DD-r2SCANH gives colquiriite LiCaAlF6 a calculated band gap of 14.21 eV. When it is measured, the optical gap is 11.07 eV (VUV absorption edge at 112 nm).
HSEsol predicts that BaMgTeSe (P63mc) has a calculated least direct gap of 3.14 eV and a density of 4.32 g/cm³.
r2SCAN+U predicts that KFe2SbO5 (P2/c) has a magnetic moment of 0.00 μB per atom.
r2SCAN+rVV10 gives Cs2KSb (Fm-3m) a density of 3.88 g/cm³, an energy above competing phases of 120 meV/atom and a cohesive energy of 1.78 eV/atom.